Calculated properties

Dy2Ti2O5Se2 (I4/mmm)
functional: HSE06
remark: 4f levels left out
theoretical band-gap energy: 1.19 eV

Pd5Pt4Ga4 (I4/m)
functional: r2SCAN
R(450 nm): 48 %
R(550 nm): 56 %
R(633 nm): 60 %
R(650 nm): 60 %

Sc5GeTe5 (C2/m)
functional: r2SCAN+rVV10
C_abs/V of a small sphere in water (400–700 nm): 12 μm²/μm³
C_abs/V of a small sphere in water (700–1350 nm): 4.1 μm²/μm³

Sc2Mg5Al (Amm2)
functional: r2SCAN
C_abs/V of a small sphere in water (400–700 nm): 19 μm²/μm³
C_abs/V of a small sphere in water (700–1350 nm): 4.7 μm²/μm³

Rb2NaUTe4 (P2/m)
functional: r2SCAN+rVV10 shifted to the HSE06 gap
theoretical energy difference ΔE (absorption onset minus band gap): 0.08 eV
photon energy at which the direct absorption coefficient reaches 10 μm⁻¹: 1.70 eV
direct absorption coefficient at 589 nm: 17 per μm
ideal PCE at 0.5 μm absorber thickness (direct transitions only): 28.2 %

Cs4GeBr6 (R-3c)
functional: r2SCAN+rVV10
m* of holes parallel to the (001) plane: 4.8 m0
c-axis hole effective mass: 16 m0

Ca5Rh2Zn5 (C2/m)
functional: r2SCAN
remark: metallic, and in good metals electrons carry most of the heat
K/G: 2.29
longitudinal sound velocity: 3.93 km/s
vt: 2.06 km/s
average sound velocity: 2.31 km/s
Debye temperature (ΘD): 241 K
κ_min: 0.55 W/mK

La2MnGe3 (Fmmm)
functional: r2SCAN
average Bader volume of La: 23.6 Å³
average Bader volume of Mn: 18.3 Å³
average Bader volume of Ge: 25.1 Å³

alpha-quartz germania
functional: r2SCAN shifted to the HSE06 gap
n∞: 1.68
electronic part of the relative permittivity (εel): 2.82
RI at 589 nm: 1.70
birefringence in the long-wavelength limit: 0.018
589 nm birefringence: 0.018
Abbe no.: 51
experiment: refractive index 1.735 (quartz), size of the birefringence 0.04 (hexagonal); GeO2 (P42/mnm): electronic permittivity 4.4 (along c)

PdPtAuZn (P4mm)
functional: r2SCAN
bulk modulus: 181 GPa

Ag9In2Sn (P4/mmm)
functional: r2SCAN
Sn 5s orbital occupancy per atom: 1.7
normalized first moment of the occupied Sn 5s projected density of states about EF: -7.40 eV
Sn 5p orbital occupancy per atom: 3.1
normalized first moment of the occupied Sn 5p projected density of states about EF: -3.31 eV

RbMnZrF7 (Cmcm)
functional: r2SCAN+U
⟨μ_spin(Mn)⟩ including induced moments: 5 μ_B

ordered Zr0.5Ti0.5Co (Fm-3m)
functional: r2SCAN
average Zr Bader charge: 1.39 e
average Ti Bader charge: 1.28 e
average Co Bader charge: -1.33 e

Zr2NiPt (Amm2)
functional: r2SCAN
remark: metallic, and in good metals electrons carry most of the heat
K/G: 3.27
longitudinal sound velocity: 4.78 km/s
vt: 2.23 km/s
average sound velocity: 2.51 km/s
Debye temperature (ΘD): 285 K
κ_min: 0.75 W/mK

NaAg3VSe4 (P-43m)
functional: HSE06
theoretical band-gap energy: 0.00 eV

YScAg4 (C2/m)
functional: r2SCAN
single-crystal elastic constant C46: -13.0 GPa

Ba2SrSb2 (P4/mbm)
functional: r2SCAN+rVV10
average Bader volume of Ba: 30.3 Å³
average Bader volume of Sr: 27.7 Å³
average Bader volume of Sb: 55.4 Å³

YNbCo4B4 (P4/mmm)
functional: r2SCAN
unscreened Drude plasma energy: 3.84 eV
lowest bare plasma energy over all polarisations: 3.70 eV
lowest plasmon energy: 19.47 eV
solar absorptance at zero transmittance: 44 %
daylight transmittance of a 10 nm film: 25 %
width of the hyperbolic frequency range: 0.00 eV

Hf3TiIn2C2 (P3m1)
functional: r2SCAN
R(450 nm): 47 %
R(550 nm): 51 %
R(633 nm): 50 %
R(650 nm): 50 %

Co2As2O7 (Cm)
functional: r2SCAN+U
K/G: 2.84
longitudinal sound velocity: 5.74 km/s
vt: 2.81 km/s
average sound velocity: 3.16 km/s
Debye temperature (ΘD): 412 K
κ_min: 1.2 W/mK

RbRhUSe3 (Cmcm)
functional: r2SCAN+rVV10
average Rb Bader charge: 0.80 e
average Rh Bader charge: -0.14 e
average U Bader charge: 1.84 e
average Se Bader charge: -0.83 e

BaDy2Se4 (Pnma)
functional: r2SCAN+rVV10
electron effective mass along the b axis: 0.27 m0
me* along c: 0.60 m0
electron effective mass along [100]: 1.0 m0

cubic perovskite SrNbO3 (Pm-3m)
functional: r2SCAN
average Sr Bader charge: 1.63 e
average Nb Bader charge: 2.48 e
average O Bader charge: -1.37 e

Ca2PtGaO6 (P2_1/c)
functional: r2SCAN
single-crystal elastic constant C11: 259 GPa
single-crystal elastic constant C12: 139 GPa
single-crystal elastic constant C13: 129 GPa
single-crystal elastic constant C22: 276 GPa
single-crystal elastic constant C23: 132 GPa
single-crystal elastic constant C33: 285 GPa

antiperovskite Nd3SnN
functional: r2SCAN+rVV10
wavelength at the reflectance minimum: 500 nm
reflectivity at the dip: 41 %

Nb5Rh4Zn (P4/mmm)
functional: r2SCAN
Nb–Rh nearest-neighbor distance: 2.78 Å
Nb–Zn nearest-neighbor distance: 2.82 Å

Fr2Cu2HfSe4 (C222)
functional: r2SCAN+rVV10
average Bader volume of Fr: 39.0 Å³
average Bader volume of Cu: 15.7 Å³
average Bader volume of Hf: 14.7 Å³
average Bader volume of Se: 33.5 Å³

ordered Ba0.5Ca0.5Zn5 (Pmmm)
functional: r2SCAN
interband ε2 at 0.5 eV: 100
interband ε2 at 0.75 eV: 39
interband ε2 at 1 eV: 29
interband ε2 at 1.25 eV: 26
interband ε2 at 1.5 eV: 29
interband ε2 at 2 eV: 26

GaZrF5 (P2_1/c)
functional: r2SCAN
shear modulus: 23.7 GPa
E-modulus: 60.2 GPa
Poisson's ratio ν: 0.27
density: 4.25 g cm⁻³
modulus of hydrostatic compression: 31.7 GPa
universal elastic anisotropy (AU): 4.8

K3Tl3ZnF8 (R-3m)
functional: r2SCAN with spin–orbit coupling
valence-band spin-splitting energy: 0.00 meV
α (VB spin splitting): 0.00 eV Å
spin-orbit-induced spin splitting in the conduction band: 0.00 meV
spin-splitting strength α in the conduction band: 0.00 eV Å

alpha-Na2CuP2O7
functional: r2SCAN
effective DOS Nv (T = 300 K): 1.5e+21 cm^-3
energy offset ΔE to the next same-spin valence band: 0.00 eV
energy spacing ΔE between the α- and β-spin valence-band tops: 0.04 eV

Zr2CoRu (P4/mmm)
functional: r2SCAN
Zr–Co nearest-neighbor distance: 2.81 Å
Zr–Ru nearest-neighbor distance: 2.81 Å